According to SevenNet-l3i5 (machine-learned potential), rhombohedral SrBiO₃ (#148) has a formation enthalpy of -1.82 eV per atom.
At the DFT-LDA level, tetragonal HfTaC₂ (#123) shows a formation enthalpy of -0.92 eV per atom.
According to GGA-PBEsol, Zr2Nb4C3 (P-3m1) has a cell volume per atom of 14.6 Å^3/atom.
At the MS-B86bl level, rhombohedral AuIrS₂ (#166) shows a formation enthalpy of -0.19 eV per atom.
According to GGA-PBEsol, cubic Cu₆SnWSe₈ (#216) has a VRH shear modulus G of 21.33 GPa, an aggregate Young's modulus Y (VRH) of 56.70 GPa, a c11 of 74.88 GPa, a c12 of 45.34 GPa, a c44 of 27.30 GPa and a Poisson's ratio νH in the Hill approximation of 0.329.
At the r²SCAN level, tetragonal ordered Hf₀.₂₅Zr₀.₇₅NbN (#107) shows an average DOS within approximately ±0.4 eV of the Fermi level of 0.464 states/eV per atom.
At the GGA-PBEsol level, orthorhombic PtMn₃B₂ (#42) shows a cell volume per atom of 9.6 Å^3/atom.
According to SevenNet-0 (machine-learned potential), monoclinic SrMg₃SnN₄ (#8) (+2.25% biaxial strain in the (001) plane) has an energy difference ΔE with respect to the unstrained lattice of 6.362 meV atom⁻¹ and a mean in-plane stress σ∥ (positive = tensile) of 2.823 GPa.
At the HISS level, tetragonal CaRuN (#131) shows an average DOS within approximately ±0.2 eV of the Fermi level of 0.316 states/eV per atom, a VRH shear modulus G of 71.31 GPa, an aggregate Young's modulus Y (VRH) of 182.3 GPa, a c11 of 434.0 GPa, a c12 of 70.68 GPa and a c13 of 63.80 GPa.
According to GGA-PBEsol, monoclinic Pb₂CdSn₃Te₆ (#12) has a VRH shear modulus G of 24.09 GPa, an aggregate Young's modulus Y (VRH) of 61.70 GPa, a Poisson's ratio νH in the Hill approximation of 0.280, a polycrystalline longitudinal sound velocity of 3.286 km/s, a transverse elastic wave velocity in the polycrystal of 1.815 km/s and a θD^el of 191.3 K.
At the r²SCAN level, CaHgAsCl (R-3m) (remark: doubtful: it includes the strain energy of another functional's geometry) shows a formation enthalpy of -1.27 eV per atom.
At the GGA-PBEsol level, orthorhombic Rb₂Mg₃GeP₄ (#21) (remark: doubtful) shows a harmonic average of the effective mass of holes over crystal directions of 0.863 mₑ.
According to rVV10, rhombohedral MgY₂Te₄ (#166) has a compression modulus of 31 GPa.
According to GGA-PBEsol, beta1-Cu3Al (Fm-3m) (-1% uniaxial strain along [001]) has a minimum optical phonon frequency ω_min at the Γ point (imaginary modes negative) of 161.4 1/cm.
According to WC, cubic KBaHgBi (#216) has an electron effective mass of 0.16 mₑ.
According to r²SCAN+D3(BJ)-ATM, monoclinic LiVO₃ (#8) (remark: without LO-TO splitting) has a highest Γ-point phonon frequency of 1022 1/cm.
At the GGA-PBEsol level, tetragonal NbRh₂Pd (#123) shows a direction-averaged ρλ of 9.629 10⁻¹⁶ Ω m², a basal-plane ρλ of 9.108 10⁻¹⁶ Ω m², a (ρλ)_c of 10.87 10⁻¹⁶ Ω m², a Poisson's ratio νH in the Hill approximation of 0.284, a polycrystalline longitudinal sound velocity of 6.154 km/s and a transverse elastic wave velocity in the polycrystal of 3.381 km/s.
At the MN12-SX level, AlPS4 (I-4) shows a calculated band gap of 3.70 eV.
At the GGA-PBEsol level, rhombohedral InAlO₃ (#161) shows a formation enthalpy of -2.32 eV per atom.
At the DFT-LDA level, orthorhombic ordered In₀.₈Al₀.₂P (#44) shows an electron effective mass of 0.09 mₑ.
At the PET-MAD-S 1.6 (machine-learned potential) level, cubic CdRhPdZn (#216) shows a cell volume per atom of 15.1 Å^3/atom.
According to PET-OMAD-S (machine-learned potential), orthorhombic ordered Mg₃Ga₀.₅Al₀.₅ (#38) has a cell volume per atom of 20.5 Å^3/atom.
According to GGA-PBEsol, hexagonal Ti₄InO₂S (#187) has a formation enthalpy of -1.69 eV per atom.
At the HSE level, rhombohedral Lu₂AsBi (#166) shows a cell volume per atom of 26.4 Å^3/atom.
According to rVV10, LiO2Cl (Cmcm) (at 3 GPa) has a cell volume per atom of 12.6 Å^3/atom. Measurements on LiO2Cl (P42/ncm) at ambient pressure find a volume of 14.35 Å³/atom (293 K, diffraction).
According to GGA-PBEsol, monoclinic ordered Cs₀.₅K₀.₅AgO₂ (#5) (-2% biaxial strain in the (001) plane) has a cell volume per atom of 21.6 Å^3/atom.
According to BEEF-vdW, B4P3Sb (P3m1) (+1% uniaxial strain along [1-100]) has a cell volume per atom of 13.5 Å^3/atom.
At the PET-MAD-S 1.6+D3(BJ) (machine-learned potential) level, beta-PbO2 (P42/mnm) (+1% biaxial strain in the (110) plane) shows a cell volume per atom of 14.3 Å^3/atom. When unstrained PbO2 (P42/mnm) is measured, the volume is 13.88 Å³/atom (diffraction).
According to r²SCAN, cubic ScRhNiZn (#216) (remark: without LO-TO splitting) has a highest Γ-point phonon frequency of 257 1/cm.
At the mBEEF level, rhombohedral MgSc₂HfO₆ (#146) shows a formation enthalpy of -3.64 eV per atom.
At the GGA-PBEsol level, InBPAs (Pmm2) shows an average DOS within approximately ±0.2 eV of the Fermi level of 0.094 states/eV per atom, a VRH shear modulus G of 42.85 GPa, an aggregate Young's modulus Y (VRH) of 110.9 GPa, a Poisson's ratio νH in the Hill approximation of 0.294, an empirically predicted hardness HV of 6.471 GPa and a polycrystalline longitudinal sound velocity of 5.349 km/s.
According to r²SCAN, rhombohedral SrNiCuSi (#160) has a cell volume per atom of 18.9 Å^3/atom.